{"formula": "tungsten(IV) selenide", "case": "2D sheet", "xc": "GGA-PBEsol", "remark": "without LO-TO splitting", "highest Γ-point phonon frequency [cm^-1]": 308}
{"formula": "rhombohedral BaAl₂TiO₆", "sg": "R32", "case": "at 4 GPa", "xc": "revPBE", "average volume per atom [Å³/atom]": 11}
{"formula": "PtNiSi2", "sg": "Pmn21", "xc": "LDA", "density of states within about 0.2 eV of the Fermi energy [states/eV per atom]": 0.270}
{"formula": "tetragonal BaPbTi₂O₆", "sg": "P4/mmm", "xc": "GGA-PBEsol", "remark": "doubtful", "average electron effective mass [m_e]": 0.63}
{"formula": "orthorhombic Mn₂InB₂", "sg": "Cmmm", "xc": "LDA", "density of states within about 0.2 eV of the Fermi energy [states/eV per atom]": 0.736}
{"formula": "trigonal InB₅N₆", "sg": "P3m1", "xc": "PBE+D3(BJ)", "average volume per atom [Å³/atom]": 11}
{"formula": "MgZnO2", "sg": "Pmc21", "case": "+2% uniaxial strain along [100]", "xc": "GGA-PBEsol", "wavenumber of the lowest-lying optical phonon at the Brillouin zone centre (negative if imaginary) [cm^-1]": 99.49}
{"formula": "wolframite-type nickel tungsten oxide", "case": "-2% biaxial strain in the (100) plane", "xc": "GGA-PBEsol", "unit cell dimension a [Å]": 4.637, "unit cell dimension b [Å]": 5.513, "c [Å]": 4.809, "density ρ [g cm⁻³]": 8.282, "mean nearest-neighbour (NN) spacing [Å]": 1.879, "shortest O nearest-neighbour distance [Å]": 1.820, "experimental value": "NiWO4 (P2/c): a = 4.599, b = 5.661, c = 4.907 Å (powder, on the paper's own axes)"}
{"formula": "HfMoCN", "sg": "P3m1", "xc": "r²SCAN", "density of states within about 0.2 eV of the Fermi energy [states/eV per atom]": 0.349, "average Fermi velocity [10⁵ m/s]": 3.651}
{"formula": "HfTi4N5", "sg": "I4/m", "case": "-0.8% uniaxial strain along [100]", "xc": "GFN1-xTB (tight binding)", "strain-induced change in total energy [meV per atom]": 0.491, "uniaxial normal stress (compression negative) [GPa]": -2.399}
{"formula": "rhombohedral MgCdSTe", "sg": "R3m", "case": "-0.5% biaxial strain in the (11-20) plane", "xc": "GGA-PBE", "wavenumber of the lowest-lying optical phonon at the Brillouin zone centre (negative if imaginary) [cm^-1]": 51.65}
{"formula": "SrIn2Ag", "sg": "P4/mmm", "case": "+3% uniaxial strain along [100]", "xc": "GGA-PBEsol", "remark": "without LO-TO splitting", "highest Γ-point phonon frequency [cm^-1]": 133}
{"formula": "tetragonal Mn₂AuIn", "sg": "P4/mmm", "case": "+1% biaxial strain in the (110) plane", "xc": "GGA-PBE", "strain perpendicular to the (110) plane [%]": -0.569}
{"formula": "Cd2SeTe", "sg": "P3m1", "xc": "MACE-MPA-0 (machine-learned potential)", "elastic modulus C44 [GPa]": 10.48, "Poisson's ratio (Voigt–Reuss–Hill average)": 0.343, "longitudinal sound speed in the polycrystalline material [km/s]": 3.144, "aggregate shear-wave velocity VS [km/s]": 1.537, "Debye temperature from elastic wave velocities [K]": 159.4}
{"formula": "cubic LiPtGa₂", "sg": "Fm3̄m", "xc": "PW91", "average volume per atom [Å³/atom]": 15, "experimental value": "volume 13.87 Å³/atom (diffraction)"}
{"formula": "orthorhombic GeSi₂O₆", "sg": "C222", "xc": "r²SCAN", "calculated bandgap [eV]": 5.3}
{"formula": "monoclinic Hg₂ZnSSe₂", "sg": "Cm", "case": "on the lattice of Cd2ZnSSe2", "xc": "GGA-PBE", "calculated bandgap [eV]": 0.0}
{"formula": "tetragonal CuAl₃", "sg": "P4/mmm", "xc": "GGA-PBEsol", "density of states within about 0.2 eV of the Fermi energy [states/eV per atom]": 0.295, "average Fermi velocity [10⁵ m/s]": 11.12, "Hill shear modulus [GPa]": 51.08, "Young's modulus E in the Hill approximation [GPa]": 130.8, "relative energy vs. the P3̄m1 polymorph [meV per atom]": -73.80, "Poisson's ratio (Voigt–Reuss–Hill average)": 0.280}
{"formula": "trigonal InAlB₂N₄", "sg": "P3m1", "xc": "LDA", "density of states within about 0.2 eV of the Fermi energy [states/eV per atom]": 0.064}
{"formula": "trigonal CdZnS₂", "sg": "P3m1", "xc": "GGA-PBEsol", "average volume per atom [Å³/atom]": 22}
{"formula": "rhombohedral Ge₂TeSe", "sg": "R3m", "case": "-3% biaxial strain in the (0001) plane", "xc": "GGA-PBE", "remark": "doubtful: the gap is so narrow that the bands may be crossed or inverted", "calculated lowest direct bandgap [eV]": 0.534}
{"formula": "rhombohedral Li₄Mg₂PbSn", "sg": "R3̄m", "xc": "SevenNet-l3i5 (machine-learned potential)", "average volume per atom [Å³/atom]": 19}
{"formula": "trigonal TaW₃Mo₂N₆", "sg": "P3m1", "case": "+0.8% biaxial strain in the (0001) plane", "xc": "r²SCAN", "unit cell dimension a [Å]": 2.902, "c [Å]": 17.16, "density ρ [g cm⁻³]": 13.38, "mean nearest-neighbour (NN) spacing [Å]": 2.186, "shortest Mo nearest-neighbour distance [Å]": 2.215, "longest Mo–X distance (X = first-shell neighbor) [Å]": 2.244}
{"formula": "ScPb2TaO6", "sg": "Amm2", "xc": "GGA-PBEsol", "wavenumber of the lowest-lying optical phonon at the Brillouin zone centre (negative if imaginary) [cm^-1]": 44.55}